DFT results

When ReMoO6 [#123] ((001) biaxial strain, ε = +2%) is calculated with CHGNet 0.3.0 (machine-learned potential), the volume is 14.5 Å³ per atom.

When PbGe2C [#156] (under 1 GPa) is calculated with rev-vdW-DF2, the volume is 19.3 Å³ per atom.

We ran CHGNet 0.3.0 (machine-learned potential) on goethite (HFeO2) [#62] ((001) biaxial strain, ε = +1.5%) (remark: not the ground state) and found that its volume is 9.1 Å³ per atom. In the lab, unstrained HFeO2 (Pnma) shows a volume of 8.55 Å³/atom (298 K, diffraction).

When NiZn5O6 [#156] ((0001) biaxial strain, ε = +1%) is calculated with rigid-ion Morse (force field), the volume is 11.7 Å³ per atom.

We ran DFT (PBEsol) on NaBiS2 (sodium bismuth sulfide) [#66] and found that its volume is 23.1 Å³ per atom.

We ran RPBE on ordered Mg0.75Zn0.25O [#221] and found that its volume is 10.1 Å³ per atom.

We ran PBE+U on ordered W0.5Mo0.5O3 [#99] and found that its volume is 14.5 Å³ per atom.

When Sn2Sb2Te5 [#2] (P-1 configuration, 50% heteroatomic pairs) is calculated with DFT (PBEsol), the volume is 32.5 Å³ per atom.

When ordered TiSi0.5Ge0.5 [#10] is calculated with DFT (PBEsol), the volume is 14.8 Å³ per atom.

When MnFe2O4 (manganese ferrite) [#216] is calculated with PET-OMat-S (machine-learned potential), the volume is 11.7 Å³ per atom. Measurements on MnFe2O4 (Fd-3m) find a volume of 10.96 Å³/atom (diffraction).

We ran DFT (LDA) on Ti2ZrS3Se3 [P3m1] and found that its volume is 19.7 Å³ per atom.

When Y8CoIn3 [P63mc] is calculated with DFT (PBE), the volume is 27.5 Å³ per atom.

We ran DFT (PBE) on ordered Si0.5Ge0.5 [#164] and found that its volume is 22.1 Å³ per atom.

When Ag6PbO5 [I4mm] is calculated with MACE-MPA-0 (machine-learned potential), the volume is 16.8 Å³ per atom.

We ran DFT (PBEsol) on BaSrRu2O6 [#44] (under 20 GPa) and found that its volume is 11.3 Å³ per atom.

When ScAlP2 [P3m1] is calculated with DFT (PBE), the volume is 23.6 Å³ per atom.

We ran DFT (PBE) on HfGeTi2O8 [#3] and found that its volume is 12.2 Å³ per atom.

When BaSrTi2O6 [Amm2] is calculated with DFT (PBEsol), the volume is 12.2 Å³ per atom.

We ran DFT (PBE) on NbIr [P4/mmm] and found that its volume is 16.0 Å³ per atom. When NbIr (P4/mmm) is measured, the volume is 15.67 Å³/atom (diffraction).

When TaWC2 [R-3m] (-1.2% uniaxial strain along [1-100]) is calculated with DFT (PBE), the volume is 10.8 Å³ per atom.

When ZrTi3Si3Ge [Pm] (+1.6% biaxial strain in the (001) plane) is calculated with PET-OMat-S (machine-learned potential), the volume is 16.3 Å³ per atom.

When CdSnO2 [P4/nmm] is calculated with PET-OMat-S+D3(BJ) (machine-learned potential), the volume is 16.0 Å³ per atom.

When CsLuTi2O6 [#38] (under 6 GPa) is calculated with DFT (PBEsol), the volume is 11.9 Å³ per atom.

When α-sodium molybdate ((111) biaxial strain, ε = +0.75%) is calculated with PET-MAD-S 1.6 (machine-learned potential), the volume is 13.4 Å³ per atom. Experimentally, unstrained Na2MoO4 (Fd-3m) has a volume of 13.50 Å³/atom (298 K, diffraction).